First-principles data

Calculations on KNaGa2Al2 intermetallic [#99] with r2SCAN meta-GGA yield a crystal density of 2.87 g/cc, an energy relative to the most stable decomposition products of 48 meV per atom and a DOS(E_F) of 0.51 per eV per atom.
Calculations on LiAl(BF4)F3 [R3] with HSE06 hybrid DFT yield a calculated VBM–CBM gap of 9.11 eV.
Calculations on Cs3 O4 Sb1 [#62] with r2SCAN+rVV10 yield a crystal density of 4.89 g/cc, an energy relative to the most stable decomposition products of -164 meV per atom and a cohesive energy E_c of 3.83 eV per atom.
Calculations on Sb2O3 [Pnma] with HSE06+D3 yield a calculated minimum direct energy gap of 3.95 eV, a crystal density of 5.83 g/cc and an energy relative to the most stable decomposition products of 21 meV per atom. When Sb2O3 (Pccn) is measured, the optical gap is 3.32 eV (taking the transition as direct, at an unstated temperature, by diffuse reflectance, on a powder). When Sb2O3 (phase not stated) is measured, the density is 5.5 g/cm³ (specific gravity, commercial pigment or extender grade).